First-principles data

Formula, Space group, System, Theory, Remark, Result, experiment
NbSiCSn, R3m, -, rev-vdW-DF2, -, mass per unit volume 6.392 g/cm^3; average nearest-neighbor distance ⟨dNN⟩ 2.166 angstrom; unit-cell parameter a 3.086 angstrom; unit cell dimension c 23.78 angstrom; average distance from the Nb site to its 7 nearest neighbors 2.985 angstrom, -
TiGe, F-43m, -, PBE, -, volume 25 Å^3/atom, -
Sc3In3GaN7, R3m, "(0001) in-plane biaxial strain of +2.25%, no out-of-plane cell relaxation", PBEsol, doubtful, E(ε) − E(0) 16.65 meV/atom, -
LaGd3O6, Pm, -, r2SCAN, -, theoretical energy gap 4.1 eV, -
NaInBr4, P3m1, -, HSE06, -, theoretical smallest direct gap 0.481 eV, -
GaB2N3, Imm2, +1.6% equibiaxial strain in (001), PBEsol, -, volume 8 Å^3/atom, -
GeSi3O8, Cmmm, -1.5% strain applied along the [010] axis, r2SCAN, -, theoretical energy gap 4.5 eV, -
Zr5AgSn3, P63/mcm, -, SevenNet-l3i5 (machine-learned potential), -, Hill-averaged shear modulus GH 40.13 GPa; E_VRH 107.0 GPa; elastic stiffness coefficient c11 171.9 GPa; elastic stiffness coefficient c12 83.75 GPa; elastic stiffness coefficient c13 67.93 GPa; elastic stiffness coefficient c33 175.9 GPa, -
Al3PAs2, C222_1, -, PBE, -, volume 23 Å^3/atom, -
TiSSe, P-3m1, using the HfSSe cell parameters, r2SCAN+D3(BJ), -, elastic stiffness coefficient c44 8.16 GPa; Poisson's ratio (Hill) 0.096, -
NbP, P-6m2, -, PBEsol, -, elastic stiffness coefficient c33 413.1 GPa; elastic stiffness coefficient c44 198.2 GPa, -
MnCr2O4, I4_1md, +1.5% equibiaxial strain in (100), PET-OMat-S (machine-learned potential), -, volume 12 Å^3/atom, unstrained MnCr2O4 (Fd-3m): volume 10.72 Å³/atom (diffraction)
InGa2As3, Imm2, +1% equibiaxial strain in (010), MACE-MPA-0 (machine-learned potential), -, volume 26 Å^3/atom, -
MgAl, P2/m, -0.5% strain applied along the [001] axis, PBEsol, -, E(ε) − E(0) 0.115 meV/atom; uniaxial normal stress (compression negative) -0.229 GPa, -
Mn2FeNi9, Cmmm, -, MACE-MPA-0 (machine-learned potential), -, bulk elastic modulus 199 GPa, -
antifluorite K2Se, Fm-3m, +1.5% biaxial strain in the (001) plane, r2SCAN, -, volume 39 Å^3/atom, unstrained K2Se (Fm-3m): volume 37.69 Å³/atom (diffraction)
LaGdCuO4, I4mm, -0.75% equibiaxial strain in (001), PBE, -, unit-cell parameter a 3.933 angstrom; unit cell dimension c 12.38 angstrom; mass per unit volume 7.349 g/cm^3; average nearest-neighbor distance ⟨dNN⟩ 2.163 angstrom; shortest bond length from Cu to its first coordination sphere 1.967 angstrom; maximum distance from Cu to its first-shell neighbors 1.967 angstrom, -
HfSn, P2_13, -, PBEsol, -, unit-cell parameter a 5.592 angstrom; mass per unit volume 11.29 g/cm^3; average nearest-neighbor distance ⟨dNN⟩ 2.906 angstrom; smallest separation between any tin atom and another atom 2.906 angstrom, a = 5.594 Å (FeSi type (B20))
MgZnO2, I4_1/amd, +0.5% strain applied along the [100] axis, HSE06@PBE, -, theoretical smallest direct gap 4.767 eV, "MgZnO2 (alloy, P63mc): band gap 4.5 eV (film)"
zinc-blende BP, F-43m, +3% biaxial strain in the (001) plane, LDA, -, theoretical smallest direct gap 2.978 eV, "BP (F-43m): smallest direct gap 4.25 eV (film, photo- and electroreflectance)"
In3P2As, Imm2, -, GW (G0W0 from PBE), -, theoretical energy gap 0.8 eV, -
InGaAlP3, Imm2, +1% equibiaxial strain in (001), MACE-MPA-0 (machine-learned potential), -, volume 23 Å^3/atom, -
SnSe, -, "2D sheet, isotropic in-plane strain of +3%", HSE06, -, IP 4.8 eV, -
Al2O3, R3m, -2.4% strain applied along the [0001] axis, PBE+D4, -, mh* (harmonic average over directions) 0.785 m_e; E(ε) − E(0) 6.161 meV/atom; uniaxial normal stress (compression negative) -9.088 GPa, -